Calculated properties

Task: estimate the GFN1-xTB (tight binding) result for willemite-II Si3N4 (space group I-43d, no. 220) (+1% [111] uniaxial strain).
Answer: E(ε) − E(0) 1.053 meV/atom and tension-positive uniaxial stress 3.235 GPa

Q: What does r²SCAN give for zinc blende AlN (remark: without LO-TO splitting)?
A: The highest Γ-point phonon frequency is 663 cm^-1.
As measured, AlN (F-43m) has a highest zone-centre phonon of 646 cm⁻¹ (film, infrared spectroscopic ellipsometry).

Task: estimate the PBE+U result for Co3As4O6F6 (space group I-43m).
Answer: highest spin moment of any atom 2.770 Bohr magnetons

Q: What does GGA-PBE give for tetragonal TaSbO5 (space group I4mm, no. 107)?
A: The average volume per atom is 19 Å³ per atom.

Task: estimate the GGA-PBEsol result for Cs3ZnCl5 (space group I4/mcm) (+0.5% uniaxial strain along [100]).
Answer: computed smallest valence-to-conduction band gap at the same k-point 4.374 eV

Task: estimate the PET-MAD-S 1.6 (machine-learned potential) result for ZrTaVSi6 (space group P2) (-0.75% uniaxial strain along [010]).
Answer: average volume per atom 14 Å³ per atom

Q: What does GGA-PBEsol give for monoclinic GeSi2O6 (space group C2, no. 5) (biaxially strained by +2.4% in the (001) plane)?
A: The average volume per atom is 14 Å³ per atom.

Q: What does LDA give for cubic YHF (space group F-43m, no. 216) (at a pressure of 12 GPa) (remark: doubtful; without LO-TO splitting)?
A: The highest Γ-point phonon frequency is 1102 cm^-1.